How well do first-principles methods describe Co3Sb4O6F6 (I-43m)?

### Volume
| source | value | notes |
|---|---|---|
| PBE+U | 14.99 Å³/atom | calculated |
| GGA-PBE | 14.92 Å³/atom | calculated |
| r²SCAN | 14.4 Å³/atom | calculated |
| expt. | 14.38 Å³/atom | 293 K, diffraction |

### Lattice constant a
| source | value | notes |
|---|---|---|
| PBE+U | 8.29 Å | calculated |
| expt. | 8.176 Å | 293 K, diffraction |